First-principles data

[PET-MAD-S 1.6+D3(BJ) (machine-learned potential)] C16H8N2 (P-1), at 1 GPa: V/N = 9.6 Å³/atom [experiment: C16H8N2 (P-1) at ambient pressure: volume 10.38 Å³/atom (103 K, diffraction)]
[DFT (r2SCAN)] NbWTe4, sheet: E_vac − E_F = 5.07 eV
[PET-MAD-S 1.6 (machine-learned potential)] LaCuSe (P4/nmm): ΔH_f = -0.83 eV/atom
[BLYP] In4Bi (P-3m1) (remark: doubtful): electronic density of states near the Fermi level (within about 0.2 eV) = 0.428 states/eV per atom
[DFT (LDA)] K₂AlInSb₂ (potassium aluminum indium antimonide) (Cm): V/N = 32.1 Å³/atom
[PET-OMat-S (machine-learned potential)] L12 ScIr3 (Pm-3m): polycrystalline shear modulus in the Voigt-Reuss-Hill approximation = 106.0 GPa, E_Hill = 273.9 GPa, elastic stiffness coefficient c11 = 309.6 GPa, elastic stiffness coefficient c12 = 173.6 GPa, elastic stiffness coefficient c44 = 142.8 GPa, ν_VRH = 0.291
[DFT (PBEsol)] intermetallic Co₂Ag₃Al₂ (C2/m), (001) in-plane biaxial strain of -0.8%: electronic density of states near the Fermi level (within about 0.2 eV) = 0.648 states/eV per atom, energy difference ΔE with respect to the unstrained lattice = 0.607 meV atom⁻¹, average in-plane normal stress (+ tensile, − compressive) = -0.865 GPa
[SG4] AuGaSTe (P3m1), at the lattice parameters of InGaSTe: electronic density of states near the Fermi level (within about 0.2 eV) = 0.386 states/eV per atom
[GFN1-xTB (tight binding)] GeSi₅ (P3̄m1), ε_[0001] = +1%, uniaxial (remark: without LO-TO splitting): highest Γ-point phonon frequency = 442 1/cm
[optB88-vdW] intermetallic Zr₅IrGa₂ (I4/mmm): electronic density of states near the Fermi level (within about 0.2 eV) = 0.810 states/eV per atom
[MACE-MPA-0 (machine-learned potential)] intermetallic IrIn₂ (Fm3̄m): B_0 = 95 GPa
[DFT (PBEsol)] intermetallic YGa (Cmcm): electronic density of states near the Fermi level (within about 0.2 eV) = 0.857 states/eV per atom, mean carrier speed at the Fermi energy = 2.978 10⁵ m/s
[optB86b-vdW] intermetallic Zr₃RhFe₂Al₃ (P6̄2m): calculated electronic band gap = 0.00 eV
[HSE06+D3] stibnite Sb2S3 (Pnma), +0.75% shear strain between [001] and [010]: calculated minimum direct band gap = 2.000 eV, energy difference ΔE with respect to the unstrained lattice = 0.135 meV atom⁻¹, tangential stress = 0.217 GPa [experiment: unstrained Sb2S3 (Pnma): smallest direct gap 1.72 eV (single crystal, optical absorption)]
[hybrid DFT (HSE06)] RaAs2O6 (P-31m), +2.4% uniaxial strain along [1-100]: calculated electronic band gap = 4.99 eV
[DFT (r2SCAN)] intermetallic Nb₃W₄Mo (P4/mmm), ε_[110] = -2%, uniaxial: reflectance R at λ = 589 nm = 56.94 %, 589 nm refractive index = 3.306, 589 nm extinction coefficient = 3.488, 193 nm refractive index = 1.101, 193 nm extinction coefficient = 3.392